Computed values

Q: What does VASP (r²SCAN) give for Hg-doped InP (2×10¹⁶ cm⁻³) under +0.6% strain?
A: The binding energy is 61.6 meV, the rms radius is 1.80 nm and the freeze-out temperature is 155 K.

Experimentally, HfSnS3 (Pnma) has a density of 5.578 g/cm³ (orthorhombic, calculated from X-ray cell).
Q: What does r²SCAN+rVV10 give for HfSnS3 (Pnma)?
A: The density is 5.52 g/cm³, the energy above competing phases is -12 meV/atom and the cohesive energy is 5.18 eV/atom.

Q: What does r²SCAN give for In2O3: In2O3 with 2 F and 1 H added, in charge state −1, structure 8f7739?
A: The energy from the start is 0.09 eV.

Task: estimate the RPBE result for MgCuAl(101) (No. 74).
Answer: adsorption energy of H by RPBE 0.08 eV, adsorption energy of CH3 by RPBE 0.72 eV and adsorption energy of H less that of CH3 by RPBE -0.64 eV

Task: estimate the the study of a defect (r²SCAN, against HSE06's band edges, with one trapped carrier's self-interaction removed) result for oxygen-site nitrogen in K2Pb2O3 (No. 199).
Answer: defect's formation energy in mid-gap, under the growth that favours it 2.56 eV, peak energy of the acceptor's emission 0.97 eV and defect's classical barrier to capture 0.52 eV

Q: What does VASP (PBE, initial state) give for the Si–O–Si(NH)(O) dimer capped with fluorine on the left and OCH3 on the right?
A: The N 1s shift is -0.49 eV and the Si 2p shift of the right atom is 1.21 eV.

Q: What does a hydrogen-like model (on r²SCAN's band mass) give for interstitial H in Cd3TeO6 (R-3)?
A: The defect's deepest level, from the nearer band edge is 0.03 eV and the defect's donor level, below the conduction-band bottom is 0.03 eV.

As measured, ZnAl2S4 (Fd-3m) has a volume of 17.88 Å³/atom (diffraction).
Q: What does r²SCAN give for ZnAl2S4 (P1)?
A: The volume is 20.9 Å³ per atom.

Q: What does r²SCAN give for RhPt2Zn (P2/m)?
A: The density is 16.11 g/cm³, the cohesive energy is 4.86 eV/atom and the states at Fermi level is 0.911 per eV per atom.

Q: What does VASP (PBE+U) give for a 30 nm film of Al9Ga8In19N36 doped with barium?
A: The level above the valence edge is 1.151 eV, the barrier to electron capture is 0.0611 eV and the log10 of the SRH lifetime is -9.27 s.

Task: estimate the DFT code (r²SCAN) result for P in the Si(001) surface at a strain of +3% and As chemical potential Δμ = −0.08 eV.
Answer: clearing potential -0.908 eV, mean surface stress 2.01 N/m, distance to a phase boundary 0.77 eV and segregation energy -0.356 eV

Task: estimate the HSE06 result for ⅓ CN + ⅓ F + ⅓ P on the C face of 3C-SiC(111) at −1.8% strain.
Answer: ionisation potential 9.89 eV and electron affinity 7.78 eV

Q: What does our DFT code (r²SCAN) give for GaAs:Be (N_Be = 10^19.2 cm⁻³, T_growth = 950 °C, anion share = 0.5)?
A: The log10 of the holes per cm³ is 19.20, the log10 of the compensating charge per cm³ is 13.61, the log10 of the solubility per cm³ is 20.73 and the supersaturation is -0.860 eV.

Task: estimate the r²SCAN+rVV10 result for Ti3Pt2Bi2(001) (No. 139).
Answer: work function 4.31 eV

Task: estimate the r²SCAN result for GaN: GaN with 1 C, 1 Mg and 1 H added, and 1 Ga and 2 N removed, structure 037d76.
Answer: energy from the start -0.59 eV

Q: What does r²SCAN give for Ce2N2Te (No. 139)?
A: The net moment is 0.00 μB per atom.